Calculated properties

Q: What does r²SCAN+D3(BJ)-ATM give for B11 TiCu (+2.25% shear deformation between [001] and [100])?
A: The mean density of states in a window of roughly ±0.2 eV centred on EF is 0.573 states/eV per atom, the Fermi velocity averaged over the Fermi surface is 3.900 10⁵ m/s, the energy relative to the unstrained structure is 1.987 meV/atom and the tangential stress is 2.050 GPa.

Task: estimate the optB86b-vdW result for cubic perovskite SrNbO₃ (Pm-3m, #221).
Answer: mean atomic volume 13.5 A^3/atom
In experiments on SrNbO3 (Pnma), the volume is 13.07 Å³/atom (diffraction).

Q: What does GGA-PBEsol give for CrSnO₂ (P6₃/mmc, #194) (90° magnetic spiral)?
A: The maximum atom-resolved spin moment is 2.831 μ_B and the relative energy (ferromagnetic start = 0) is 1.504 meV per Cr atom.

Q: What does MACE-MPA-0 (machine-learned potential) give for Zr₂AgAuCd₄ (Amm2, #38)?
A: The B0 is 80 GPa.

Task: estimate the PET-OMat-S (machine-learned potential) result for Mg3NbAu4 (P4/mmm) (+2% biaxial strain in the (001) plane).
Answer: energy relative to the unstrained structure 2.386 meV/atom and ⟨σ∥⟩ (tension positive) 1.100 GPa

Q: What does r²SCAN+D3(BJ) give for HfSnSe₄ (P-3m1, #164)?
A: The lowest zone-centre optic mode frequency (negative when imaginary) is 20.30 cm⁻¹.

Q: What does MS2 give for ZrHfCu (I4mm, #107) (remark: doubtful: it includes the strain energy of another functional's geometry)?
A: The formation energy per atom is -0.15 eV/atom.

Task: estimate the MACE-MPA-0 (machine-learned potential) result for europic fluoride (EuF₃) (P6₃/m, #176).
Answer: mean atomic volume 14.8 A^3/atom
Measurements on EuF3 (Pnma) find a volume of 12.74 Å³/atom (diffraction).

Task: estimate the PBEsol+SOC result for AmO2 (I41/amd).
Answer: maximum atom-resolved spin moment 4.829 μ_B and largest single-atom μ_orb (magnitude) 1.481 μ_B

Task: estimate the HSE result for LaFeO3 (Imma).
Answer: maximum atom-resolved spin moment 4.187 μ_B
When LaFeO3 (Pnma) is measured, the ordered moment is 4.6 μB (for Fe).

Task: estimate the HSE result for RhNiSi₃Ge (P2/m, #10) (remark: doubtful: the average over energy may be far from the value at the Fermi level itself, and can even change the other way).
Answer: mean density of states in a window of roughly ±0.4 eV centred on EF 0.175 states/eV per atom

Q: What does GGA-PBEsol give for Y2CuAgSe4 (Pm)?
A: The mean atomic volume is 23.6 A^3/atom.

Task: estimate the PET-OMat-S (machine-learned potential) result for BaLaNiSbO₆ (Cm, #8) (at p = 4 GPa).
Answer: mean atomic volume 13.1 A^3/atom

Q: What does GGA-PBEsol give for NbCo₂Pb (Fm-3m, #225) (at the lattice parameters of NbCo₂Sn)?
A: The net magnetic moment μ is 0.37 Bohr magnetons per atom.

Task: estimate the HSE result for Si₂C₃ (C2/m, #12) (under uniaxial strain of +2% in the [100] direction).
Answer: calculated smallest valence-to-conduction band gap at the same k-point 2.705 eV

Task: estimate the optB88-vdW result for ordered Si₀.₅Ge₀.₃₇₅Sn₀.₁₂₅ (Amm2, #38).
Answer: mean atomic volume 23.6 A^3/atom